Crystal & Space group & experiment & Method & Remark & Atomic volume [Å³ per atom] \\
\hline
Pb4SnS5 & R-3m & - & DFT (PBEsol) & - & 25 \\
LaPt2Ni3 & P6/mmm & - & HSE06 hybrid DFT & doubtful & 17 \\
ordered GeSe$_{0.25}$Te$_{0.75}$ & Pm & - & PET-MAD-S 1.6 (machine-learned potential) & - & 27 \\
TiO$_2$ & P6$_3$/mmc & TiO2 (P42/mnm): volume 10.39 Å³/atom (diffraction) & r2SCAN meta-GGA & - & 24 \\
Ti$_5$TaIn$_4$ & P4/mmm & - & r2SCAN meta-GGA & - & 19 \\
Ti$_2$TaGe$_6$ & C222 & - & PET-OMAD-S (machine-learned potential) & - & 16 \\
In4GaAsSb4 & Imm2 & - & r2SCAN meta-GGA & - & 33 \\
Ba$_2$EuCu$_6$Al$_3$ & C2/m & - & HISS & - & 23 \\
Ca$_4$Pt$_2$Pd & R$\bar{3}$m & - & vdW-DF-C09 & - & 23 \\
Cs$_2$NbBr$_2$I$_4$ & C2/m & - & DFT (PBEsol) & - & 39 \\
Nb$_2$WSi$_6$ & C222 & - & r2SCAN meta-GGA & - & 14 \\
CoPt$_3$Cu$_3$ & R3m & - & DFT (PBEsol) & - & 13 \\